Simulation summary

According to LDA, bulk Janus 3R-MoSSe has a calculated lowest direct bandgap of 1.728 eV. At the PBEsol level, cubic RbRu₂O₆ (Fd-3m) shows an electronic density of states near the Fermi level (within about 0.4 eV) of 0.730 states/eV per atom. At the BLYP level, rock-salt GeS (Fm-3m) shows an atomic volume of 22 Å3/atom. Experiment gives GeS (Pnma) a volume of 20.54 Å³/atom (diffraction). At the r²SCAN level, rhombohedral LiSbS₃ (R3c) shows a calculated lowest direct bandgap of 0.718 eV. According to PET-OMat-S (machine-learned potential), tetragonal Fe₄SbAs (P4mm) has a GH of 23.80 GPa, a VRH Young's modulus of 66.43 GPa, a single-crystal elastic constant C11 of 137.2 GPa, a single-crystal elastic constant C12 of 68.81 GPa, a single-crystal elastic constant C13 of 92.74 GPa and a single-crystal elastic constant C33 of 206.7 GPa. According to PBE+D3(BJ), HfSe2 (Pa-3) has a mass per unit volume of 8.005 g/cm^3, a mean distance to the closest neighbouring atom of 2.677 angstrom, a cell length a of 6.536 angstrom and a shortest interatomic distance involving Hf of 2.677 angstrom. In experiments on HfSe2 (P-3m1), the density is 7.46 g/cm³. According to PBE, 1T-titanium diselenide (2 GPa) has a mass per unit volume of 5.346 g/cm^3, a mean distance to the closest neighbouring atom of 2.551 angstrom and a shortest interatomic distance involving Ti of 2.551 angstrom. In the lab, TiSe2 (hexagonal, P-3m1) at ambient pressure shows a density of 5.26 g/cm³. At the PET-OMat-S+D3(BJ) (machine-learned potential) level, trigonal Mg₃CdZn₂O₆ (P3m1) shows an atomic volume of 10 Å3/atom.